Calculated properties

1. AlGe₂Sb (I-42d): DFT-PBEsol cell volume per atom 26.3 Å³ per atom
2. Pt₃Si₂ (P-3m1): DFT-PBEsol cell volume per atom 15.7 Å³ per atom
3. ordered Mg₀.₇₅Hg₀.₂₅S (P-43m): vdW-DF-cx cell volume per atom 23.9 Å³ per atom
4. BaCaPCl (R3m): DFT-PBEsol cell volume per atom 29.2 Å³ per atom
5. Na₂TeF₆ (P-31m): DFT-PBEsol cell volume per atom 14.7 Å³ per atom
6. Cu₂MnGeS₂Te₂ (Fmm2): SevenNet-l3i5 (machine-learned potential) cell volume per atom 23.4 Å³ per atom
7. ordered SrPdAuSi₁.₅Ge₀.₅ (C2): r²SCAN+SOC cell volume per atom 19.4 Å³ per atom
8. Ga₃Al₂BN₆ (P3m1): DFT-PBEsol cell volume per atom 10.2 Å³ per atom
9. RaO (P6₃/mmc): DFT-PBEsol cell volume per atom 21.9 Å³ per atom
10. ordered MgTaI₀.₅Br₃.₅ (Cm): rVV10 cell volume per atom 27.1 Å³ per atom
11. ordered Ta₀.₅Nb₀.₅W₃ (P4/mmm): mBEEF cell volume per atom 15.8 Å³ per atom
12. In₃Al₃P₅As (Cm): r²SCAN+D4 cell volume per atom 23.2 Å³ per atom
13. Hf₆N₂O (P-31m), at 7.5 GPa: AM05 cell volume per atom 14.3 Å³ per atom
14. K₂Mg₂SbBi (P4mm): DFT-PBEsol cell volume per atom 32.1 Å³ per atom
15. GaAl₂BP₄ (R3m): r²SCAN+SOC cell volume per atom 18.3 Å³ per atom
16. Ta₅Pt₂ (I4/mmm): SevenNet-0 (machine-learned potential) cell volume per atom 17.5 Å³ per atom
17. Cd6STe5 (P-3m1): r²SCAN+rVV10+SOC cell volume per atom 26.3 Å³ per atom
18. NaMoO2 (R-3m): DFT-PBEsol cell volume per atom 10.2 Å³ per atom
19. rock-salt CaTe (Fm-3m): DFT-PBEsol cell volume per atom 31.3 Å³ per atom; vs measured: volume 31.93 Å³/atom (diffraction)
20. PbCdSnS₃ (P3m1), +1.5% biaxial strain in the (0001) plane: vdW-DF3-opt1 cell volume per atom 23.5 Å³ per atom
21. ordered Cd₀.₆Zn₀.₄Se₀.₆S₀.₂Te₀.₂ (Cm): DFT (r2SCAN) cell volume per atom 26.6 Å³ per atom
22. La₂AgIn₃ (P3m1), at 1.5 GPa: MACE-MPA-0 (machine-learned potential) cell volume per atom 26.7 Å³ per atom
23. ordered Sr₀.₇₅Ca₀.₂₅Ge (Cm): DFT-PBEsol cell volume per atom 27.0 Å³ per atom
24. MgMnO3 (R-3): optPBE-vdW (remark: not the ground state) cell volume per atom 9.9 Å³ per atom
25. AlB2-type TiB2 (P6/mmm): r²SCAN+rVV10 cell volume per atom 8.5 Å³ per atom; vs measured: volume 8.55 Å³/atom (diffraction)
26. Li2TiN2 (P-3m1): hybrid DFT (HSE06) cell volume per atom 8.6 Å³ per atom
27. WIn₂BiO₈ (Cmmm): PET-MAD-S 1.6 (machine-learned potential) cell volume per atom 13.0 Å³ per atom
28. Nb₂W₂TiC₅ (P3m1): DFT-PBEsol cell volume per atom 10.7 Å³ per atom
29. Tl₂MgGeS₄ (I-42m): hybrid DFT (HSE06) cell volume per atom 24.9 Å³ per atom
30. La₂Rh₂AlSi (P4mm): DFT-PBEsol cell volume per atom 21.3 Å³ per atom
31. ordered Cs₀.₅RbNa₁.₅P (R-3m): r²SCANh cell volume per atom 36.1 Å³ per atom
32. In4PAsSb2 (P-4m2): hybrid DFT (HSE06) cell volume per atom 30.8 Å³ per atom